Simulation summary

formula & symmetry & system & experiment & theory & mean atomic volume [Å³ per atom] \\
\hline
La$_{2}$Th$_{3}$O$_{9}$ (lanthanum thorium oxide) & #119 & - & - & HSE & 15.9 \\
Ag$_{2}$MgSiSe$_{4}$ & #82 & - & - & r²SCAN & 25.1 \\
indium monochloride (InCl) & #225 & - & InCl (P213): volume = 29.56 Å³/atom (diffraction) & optB86b-vdW & 32.0 \\
BeNb$_{2}$SiO$_{8}$ & #119 & - & - & HSE & 9.7 \\
intermetallic RbKBaCu & #164 & - & - & r²SCAN & 57.0 \\
Al$_{7}$Ta$_{3}$N$_{12}$ (aluminum tantalum nitride) & #157 & - & - & GGA-PBEsol & 11.0 \\
BiGeO$_{4}$ & #88 & - & - & r2SCAN+rVV10 & 11.8 \\
intermetallic TiV$_{7}$ & #229 & - & - & r²SCAN & 14.1 \\
intermetallic ScZr$_{7}$Ru & #1 & without spin polarization & - & r²SCAN & 22.1 \\
Ti$_{2}$Be$_{2}$C$_{3}$ (titanium beryllium carbide) & #164 & - & - & r²SCAN & 8.7 \\
IrAgPb2 & Fm-3m & - & - & r²SCAN & 21.0 \\
LiNbGa2 & P4/mmm & - & - & r²SCAN & 15.0 \\
Os$_{2}$GeP$_{2}$S & #6 & - & - & HSE & 15.1 \\
K$_{6}$Na$_{2}$LiSb$_{3}$Se$_{6}$S$_{6}$ & #42 & - & - & r2SCAN+rVV10 & 27.1 \\
CdAlSiAs$_{3}$ & #4 & - & - & r²SCAN & 23.6 \\
Mn$_{2}$Ti$_{3}$SnO$_{12}$ (manganese titanium tin oxide) & #35 & - & - & r2SCANh & 10.2 \\
AgAuO$_{3}$ (silver gold oxide) & #5 & - & - & r2SCAN+rVV10 & 12.7 \\
PdAu3Be4 & R3 & - & - & r²SCAN & 12.6 \\
ZrTaSiBO$_{8}$ & #119 & - & - & r²SCAN & 9.9 \\
intermetallic Sc$_{2}$TcAl & #225 & - & - & r²SCAN & 18.0 \\
ordered ScSb$_{0.5}$As$_{0.5}$ & #166 & - & - & r2SCAN+rVV10 & 22.6 \\
AgAuSe2 & C2/m & - & - & r2SCAN+rVV10 & 21.5 \\
NaInSn$_{2}$Sb$_{4}$ (sodium indium tin antimonide) & #82 & - & - & r²SCAN & 36.5 \\
Rb$_{2}$SnTe$_{4}$ (rubidium tin telluride) & #14 & - & - & r2SCAN+rVV10 & 41.1 \\